[r2SCAN] ThPd3 in No. 221: formation energy = -0.91 eV per atom; vs measured: ThPd3 (P63/mmc): formation enthalpy = -344 kJ/mol (give or take 0.033, by high-temperature direct synthesis calorimetry)
[r2SCAN] ZnFe3N4 in P-43m: shear modulus = 52 GPa, Young's modulus = 142 GPa
[r2SCAN] Ba2ZrTaO6 in Fm-3m, (100) surface: surface energy = 1.23 J/m²
[r2SCAN+rVV10] Cs3Sc2Te4 in No. 164: calculated band gap = 0.00 eV
[PBEsol] BaSrSn in No. 62: magnetic moment = 0.00 μB per atom
[r2SCAN] Mo9Zn7Al20 (301) in No. 12: work function = 4.44 eV
[r2SCAN] WFeAl2Si2 in No. 22: formation energy = -0.16 eV per atom
[r2SCAN] TaWS in No. 129: formation energy = -0.49 eV per atom
[HSE06] BaMg3GaAlGe2O10Cl2 in No. 4: calculated band gap = 5.86 eV
[r2SCAN] MnFe5Al2 (112) in No. 115: work function = 4.24 eV
[r2SCAN] Lu4Ni3Si3I in P63/mmc: formation energy = -0.89 eV per atom
[r2SCAN] Sc2WAl3 (211) in No. 212: surface energy = 1.67 J/m²
[HSEsol] Cs5AsS4F2 in No. 38: formation energy = -1.54 eV per atom
[r2SCAN+rVV10] Rb4LiCuAl2P4 in No. 25: formation energy = -0.54 eV per atom
[G0W0@r2SCAN (with r2SCAN's spin-orbit coupling added)] KBeSb in No. 129: calculated least direct gap by G0W0 with spin-orbit coupling = 0.76 eV, calculated excess of the least direct gap over the band gap by G0W0 with spin-orbit coupling = 0.05 eV
[r2SCAN+rVV10] BC2N in No. 8: bulk modulus = 154 GPa; vs measured: BC2N (cubic): bulk modulus = 282 GPa (298 K, extrapolated to zero pressure, X-ray diffraction compression)
[PBEsol] Ti4Ag2Au3C3 in P63/mmc: magnetic moment = 0.00 μB per atom
[HSE06] Cd5I8 in P2/m: calculated least direct gap = 2.83 eV
[r2SCAN+rVV10] KAg2VO4 in No. 121: volume = 14.8 Å³ per atom
[r2SCAN+rVV10] GaAlTe2 in No. 186, neutral V(Al): change of the net moment by a vacancy = 0.00 μB
[r2SCAN+rVV10] CaPb2O2Br2 in No. 62: shear modulus = 17 GPa, Young's modulus = 43 GPa
[LDA] Y2PdAu3 (001) in No. 99: surface energy = 1.56 J/m²
[r2SCAN] Ni6IrSb (111) in No. 225: surface energy = 1.54 J/m²
[r2SCAN] MgZnS2 in No. 33: shear modulus = 26 GPa, Young's modulus = 70 GPa